We ran r2SCAN+U on CaCuCo2F8 (Cmmm) and found that its largest spin magnetic moment in an atom-centered sphere is 2.63 μB.
When PtRu2O6 (P-3m1) is calculated with DFT-r2SCAN, the largest spin magnetic moment in an atom-centered sphere is 0.49 μB.
When CsTcHBr6 (P-1) is calculated with r2SCAN+rVV10, the largest spin magnetic moment in an atom-centered sphere is 2.10 μB.
We ran r2SCAN+U on the potassium cobalt fluoride K<sub>2</sub>Co<sub>2</sub>F<sub>7</sub> (Ama2) and found that its largest spin magnetic moment in an atom-centered sphere is 3.08 μB and its min E(other magnetic orders) − min E(altermagnetic orders) is -33 meV per magnetic atom.
We ran DFT-r2SCAN on Ag1 O6 Se2 Sr1 (C2/c) and found that its largest spin magnetic moment in an atom-centered sphere is 0.44 μB and its min E(other magnetic orders) − min E(altermagnetic orders) is -13 meV per magnetic atom.
When intermetallic HfZrMnCo (P4mm) is calculated with DFT-r2SCAN, the largest spin magnetic moment in an atom-centered sphere is 3.38 μB.
When As1 Ca1 Mn2 N1 (Cmcm) is calculated with DFT-r2SCAN, the largest spin magnetic moment in an atom-centered sphere is 3.11 μB and the min E(other magnetic orders) − min E(altermagnetic orders) is -279 meV per magnetic atom.
We ran DFT-r2SCAN on intermetallic MnIrZn<sub>2</sub> (P4/mmm) and found that its largest spin magnetic moment in an atom-centered sphere is 3.80 μB.
We ran r2SCAN+U on Na2CuInF7 (Pnma) and found that its largest spin magnetic moment in an atom-centered sphere is 0.81 μB, its average spin splitting in the highest 1 eV of occupied states is 0.002 eV, its average spin splitting within 1 eV above the conduction band minimum is 0.002 eV and its min E(other magnetic orders) − min E(altermagnetic orders) is 0.0 meV per magnetic atom.
We ran r2SCAN+rVV10 on Lu2MnSe4 (Fd-3m) and found that its largest spin magnetic moment in an atom-centered sphere is 4.33 μB.
When O1 P1 Pu1 Zn1 (R-3m) is calculated with DFT-r2SCAN, the largest spin magnetic moment in an atom-centered sphere is 4.32 μB.
Experimentally, MnTe2 (Pa-3) has an ordered moment of 4.28 μB (for Mn, at 4 K). We ran DFT-r2SCAN on the manganese telluride MnTe<sub>2</sub> (Pnnm) and found that its largest spin magnetic moment in an atom-centered sphere is 4.34 μB, its average spin splitting in the highest 1 eV of occupied states is 0.071 eV, its average spin splitting within 1 eV above the conduction band minimum is 0.089 eV, its highest degree of spin polarisation of an electric current is 38 % and its min E(other magnetic orders) − min E(altermagnetic orders) is 28 meV per magnetic atom.
When KPuO2(CO3) (P63/mmc) is calculated with r2SCAN+U, the largest spin magnetic moment in an atom-centered sphere is 2.43 μB.
We ran DFT-r2SCAN on the zirconium chromium boride ZrCrB (P4/nmm) and found that its largest spin magnetic moment in an atom-centered sphere is 0.24 μB.
We ran r2SCAN+rVV10 on K3ScPu2S6 (C2/m) and found that its largest spin magnetic moment in an atom-centered sphere is 4.71 μB.
We ran DFT-r2SCAN on the zirconium chromium phosphide ZrCrP (Pnma) and found that its largest spin magnetic moment in an atom-centered sphere is 2.60 μB and its min E(other magnetic orders) − min E(altermagnetic orders) is -223 meV per magnetic atom.
When Li6OsO6 (R-3) is calculated with DFT-r2SCAN, the largest spin magnetic moment in an atom-centered sphere is 0.89 μB.
When the cerium osmium arsenide CeOs<sub>4</sub>As<sub>12</sub> (Im-3) is calculated with DFT-r2SCAN, the largest spin magnetic moment in an atom-centered sphere is 0.73 μB.
When intermetallic MgTi<sub>2</sub>In<sub>4</sub> (I4/mmm) is calculated with DFT-r2SCAN, the largest spin magnetic moment in an atom-centered sphere is 0.70 μB.
We ran DFT-r2SCAN on intermetallic Fe<sub>2</sub>Bi<sub>3</sub> (R-3c) and found that its largest spin magnetic moment in an atom-centered sphere is 2.81 μB and its min E(other magnetic orders) − min E(altermagnetic orders) is -176 meV per magnetic atom.
When PuWC2 (Pnma) is calculated with DFT-r2SCAN, the largest spin magnetic moment in an atom-centered sphere is 3.93 μB and the min E(other magnetic orders) − min E(altermagnetic orders) is -5.8 meV per magnetic atom.
We ran r2SCAN+rVV10 on K3Bi3NpSe8 (R-3m) and found that its largest spin magnetic moment in an atom-centered sphere is 3.07 μB.
We ran r2SCAN+U on the rubidium sodium plutonium oxide Rb<sub>2</sub>NaPuO<sub>4</sub> (P2/m) and found that its largest spin magnetic moment in an atom-centered sphere is 2.72 μB.
When Ag1 Ba2 O8 P2 (C2/m) is calculated with DFT-r2SCAN, the largest spin magnetic moment in an atom-centered sphere is 0.44 μB.